According to PBE, ordered Cs0.5Rb0.5H in P4/mmm has an elastic stiffness coefficient c13 of -2.24 GPa, an elastic stiffness coefficient c33 of 42.15 GPa, an elastic stiffness coefficient c44 of 2.37 GPa, a Poisson's ratio (Voigt–Reuss–Hill average) of 0.255, a longitudinal wave speed c_L in a polycrystal of 2.545 km/s and an isotropic aggregate V_S of 1.460 km/s.

According to PBE, Hf5Al2C3 in R-3m (-2.4% biaxial strain in the (0001) plane) has an out-of-plane strain normal to (0001) of 1.261 %.

According to PET-OMat-S (machine-learned potential), Pt3Pd3GeSi2 in P-62m (+3.6% biaxial strain in the (0001) plane) has a strain energy of 17.30 meV/atom and an average in-plane stress (tensile positive) of 4.008 GPa.

At the GFN1-xTB (tight binding) level, ordered Sn0.1Ge0.9 in R3m shows a lowest zone-center optical phonon frequency (negative if imaginary) of 30.60 1/cm.

At the PBEsol level, an isolated sheet of CdCl2 (cadmium chloride) (+1% biaxial strain in its plane) shows an IP of 8.0 eV.

According to PET-MAD-S 1.6 (machine-learned potential), NaNbS2 in P6_3/mmc has a V/N of 18 Å³ per atom. Measurements on it find a volume of 17.81 Å³/atom (diffraction).

According to PBE, defect pyrochlore silver tantalate (+1.2% biaxial strain in the (110) plane) has an average electron effective mass of 0.41 mₑ.

At the PBEsol level, ScIn2AlO6 in R3 (-1% uniaxial strain along [0001]) shows a calculated E_gap of 2.6 eV.

According to PBEsol, LiAgCl2 in R-3m has a lowest zone-center optical phonon frequency (negative if imaginary) of 82.43 1/cm.

According to GW (G₀W₀@PBE), zinc-blende BP in F-43m has a calculated E_gap of 1.9 eV. Experiment gives BP (F-43m) a band gap of 2.1 eV.

According to PBEsol, ordered BaZr0.5Ti0.5O3 in P4/mmm (at 8 GPa) has a V/N of 13 Å³ per atom.

At the rev-vdW-DF2 level, AuTlAsCl in P3m1 (at 1 GPa) shows a V/N of 30 Å³ per atom.